First-principles data

[DFT-HSE06] Cu2AlGa3O8 in R-3m: atomic volume = 10.1 Å^3/atom
[DFT-HSE06] Sr2CdSb2 in Cmc21: atomic volume = 34.1 Å^3/atom
[DFT-r2SCAN] Nb₄TaCN₄ in P3m1, No. 156: atomic volume = 11.0 Å^3/atom
[PET-OMat-S (machine-learned potential)] PdNi4 in I4/m: atomic volume = 11.8 Å^3/atom
[optB88-vdW] AgPdNb₄ in Cmmm, No. 65: atomic volume = 17.3 Å^3/atom
[r2SCAN+D3(BJ)] N₂SeS₂O₂ in C2/c, No. 15, P = 2 GPa: atomic volume = 15.8 Å^3/atom
[rev-vdW-DF2] PbSi₃Ge₄ in R3m, No. 160, biaxially strained by -2.25% in the (0001) plane: atomic volume = 23.9 Å^3/atom
[PET-OMat-S (machine-learned potential)] Co₅Nb in F-43m, No. 216, P = 6 GPa: atomic volume = 11.7 Å^3/atom
[PET-OMAD-S (machine-learned potential)] Ta2Sn in I4/mmm: atomic volume = 18.6 Å^3/atom
[DFT-HSE06] AlIn₃As₄ in Pmm2, No. 25: atomic volume = 26.9 Å^3/atom
[DFT-PBEsol] Al₃Au₄ in I4/mmm, No. 139: atomic volume = 16.2 Å^3/atom
[SCAN] CrRu2Zn in Fm-3m, at 10 GPa: atomic volume = 12.3 Å^3/atom
[optPBE-vdW] TiP-type zirconium monoarsenide, P = 10 GPa: atomic volume = 19.4 Å^3/atom; vs measured: ZrAs (P63/mmc) at ambient pressure: volume 20.16 Å³/atom (diffraction)
[GFN1-xTB (tight binding)] B₂NP in Pmn2₁, No. 31: atomic volume = 8.8 Å^3/atom
[DFT-PBEsol] Hg₄BeS₄Te in R3m, No. 160: atomic volume = 24.7 Å^3/atom
[PET-OMAD-S+D3(BJ) (machine-learned potential)] NaCl-type magnesium selenide, biaxially strained by +3% in the (110) plane: atomic volume = 20.2 Å^3/atom
[DFT (LDA)] W₃V₂Ta in Amm2, No. 38: atomic volume = 14.8 Å^3/atom
[PET-OMAD-S (machine-learned potential)] Al₂CaAs₂ in R-3m, No. 166: atomic volume = 22.9 Å^3/atom
[WC] Ti6Ga2BC in Fm-3m: atomic volume = 14.5 Å^3/atom
[r2SCAN+SOC] GaCu₂BS₄ in I-4, No. 82: atomic volume = 16.2 Å^3/atom
[SevenNet-0 (machine-learned potential)] Ta6CN2 in P-31m: atomic volume = 13.7 Å^3/atom
[DFT-r2SCAN] Al₂GaInP₄ in P-42m, No. 111: atomic volume = 21.7 Å^3/atom
[rVV10] P in R-3m: atomic volume = 25.7 Å^3/atom; vs measured: P (Cmce): volume 19.03 Å³/atom (293 K, diffraction)
[DFT-HSE06] Al₆P₂AsSb₃ in P3m1, No. 156, biaxially strained by -1.5% in the (11-20) plane: atomic volume = 24.6 Å^3/atom